Simulation summary

Formula & Symmetry & measured & Functional & Remark & Result \\
\hline
Co2IrSi2 & P3m1 & - & r²SCAN & - & electronic density of states near the Fermi level (within about 0.2 eV) 0.643 states/eV per atom; electron spin polarization in an energy window around E_F -37.92 %; max. atomic spin moment m_s 2.136 Bohr magnetons \\
NiPt & Pmma & Ni0.5Pt0.5 (alloy, Fm-3m): ordered moment = 0.28 μB (for Ni, magnetic diffuse neutron scattering) & GGA-PBEsol & - & electronic density of states near the Fermi level (within about 0.2 eV) 1.641 states/eV per atom; mean magnitude of the group velocity on the Fermi surface 2.346 10⁵ m/s; electron spin polarization in an energy window around E_F -51.06 %; max. atomic spin moment m_s 0.671 Bohr magnetons \\
Hf2B3 & Cmcm & - & PET-OMat-S (machine-learned potential) & - & VRH shear modulus G 199.8 GPa; E_VRH 458.9 GPa; Poisson's ratio (Hill) 0.148; v_L (polycrystal) 6.454 km s⁻¹; transverse elastic wave velocity in the polycrystal 4.147 km s⁻¹; Debye temperature (elastic) 607.3 K \\
NbTiN & P4/nmm & - & r²SCAN & - & theoretical density 6.591 g/cm^3; average nearest-neighbor distance 2.056 angstrom; a-axis lattice constant 3.132 angstrom; c-axis lattice parameter 7.952 angstrom; average distance from the Ti site to the atoms in its nearest-neighbour shell 1.998 angstrom \\
W2Co3Al3 & P4mm & - & revTPSS & - & computed bandgap energy 0.00 eV \\
Y2NiAl4Si2 & I4/mmm & - & MACE-MPA-0 (machine-learned potential) & without LO-TO splitting & highest-frequency Γ mode without LO–TO splitting 333 cm⁻¹ \\
Sr3GeO & Pnma & - & HSE & - & computed lowest direct bandgap 0.859 eV \\
Na2Li2CaBi2 & R-3m & - & optB88-vdW & - & mean atomic volume 26.4 Å³/atom \\